r²SCAN with HSE06 band edges predicts that Yb on β-Ga2O3(-201) (remark: this method failed its lab check) has an electron barrier of -0.48 eV and a hole barrier of 4.67 eV.

HSE06 with a spin-orbit shift gives a vertical BiTeBr/In2Se3-down heterostructure of monolayers (remark: unreliable, as it has next to no gap) a theoretical lower sheet's gap of 1.504 eV and a theoretical upper sheet's gap of 1.226 eV.

r²SCAN with spin–orbit coupling predicts that RbK2GdV2O8 (P-3m1) has an orbital moments (spins along c, Gd) of 0.016 μB and an orbital moments (spins along a, Gd) of 0.016 μB.

r²SCAN with HSE06 band edges gives Si on Al's site in Al4TiO8 (C2/m) (site 4i at 0.46 0 0.29, in the growth that favours it most) (remark: further charges may be stable; Its formation energy is below zero at every Fermi level, so either the crystal takes up this defect in bulk, or a competing phase that would limit it isn't listed) a formation energy with Fermi level at valence band top (charge 0) of -0.29 eV.

r2SCAN meta-GGA predicts that double perovskite Sr2YIrO6 (Fm-3m) has a spin wave stiffness of 270 meV Å² and an exchange stiffness of 1.6 pJ/m.

r²SCAN+rVV10 gives Rb2CuHgBr5 (Cmc21) a quadrupole coupling size (Hg) of 149 MHz and a highest NQR line (Hg) of 76.7 MHz.

r2SCAN meta-GGA predicts that Sr2PtAgZn6 (C2/m) has a field gradient Vzz (Pt) of -14.1 ×10²¹ V/m² and a field gradient's asymmetry (Pt) of 0.07.

r2SCAN meta-GGA predicts that Cu3GeO2(PO4)2 (P21/m) (at 600 K) has a lattice thermal conductivity (a) of 1.7 W/(m K), a lattice thermal conductivity (b) of 1.7 W/(m K) and a lattice thermal conductivity (c) of 1.3 W/(m K).

r2SCAN meta-GGA predicts that K2Ca(CO3)2 (R-3m) (at 300 K) has a four phonon percent of heat carrying phonons scattering of 18 and a tunnelling percent of conductivity of 15.

r²SCAN with spin–orbit coupling gives n-type carriers in WNiP2 (P63/mmc) (remark: The undoped crystal's own electrons and holes change the coefficient by 10 μV/K or more up to 10²¹ per cm³ at 300 K, up to 10²¹ at 600 K and up to 10²¹ at 900 K, and the second set's often at heavier doping and lower temperature too. Those values hang on the overlap, and on giving electrons and holes the same relaxation time. r2SCAN can close a real gap. HSE06 gives these bands no gap) a Seebeck coefficient at 600 K (doping 1e+21 per cm³) of -6 μV/K.

r²SCAN+U predicts that K2AgCoF6 (C2/m) has a volume of 15.0 Å³ per atom.

r²SCAN with spin–orbit coupling predicts that VPd6Au (P4/mmm) has a magnetic anisotropy constant of 0.048 MJ/m³ and a magnetic anisotropy energy of 0.036 meV per magnetic atom.

r²SCAN+rVV10 predicts that the 197Au Mössbauer spectrum of BaAu2SiTe4 (I222) has a quadrupole splitting (Au) of -3.82 mm/s, a field gradient Vzz (Au) of -35.9 ×10²¹ V/m² and a field gradient's asymmetry (Au) of 0.15.

MS2 gives Ni2TiSn (Fm-3m) an energy of formation of -0.47 eV per atom. When it is measured, the formation enthalpy is -187 kJ/mol (298 K, direct reaction calorimetry).

r²SCAN+U predicts that Ca2CoRuO6 (P-1) has a hole mass (at 14° from [110]) of 3.5 m_e, a hole mass (at 12° from [011]) of 4.3 m_e and a hole mass (at 10° from [1−11]) of 10 m_e.

r²SCAN with HSE06 band edges predicts that a tantalum-on-lithium antisite defect in Li8Ta2O9 (P-1) (Wyckoff site 2i, x = 0.29, y = 0.63, z = 0.05) (remark: further charges may be stable) has an emission width at 300 K (hole capture at charge +2) of 0.72 eV.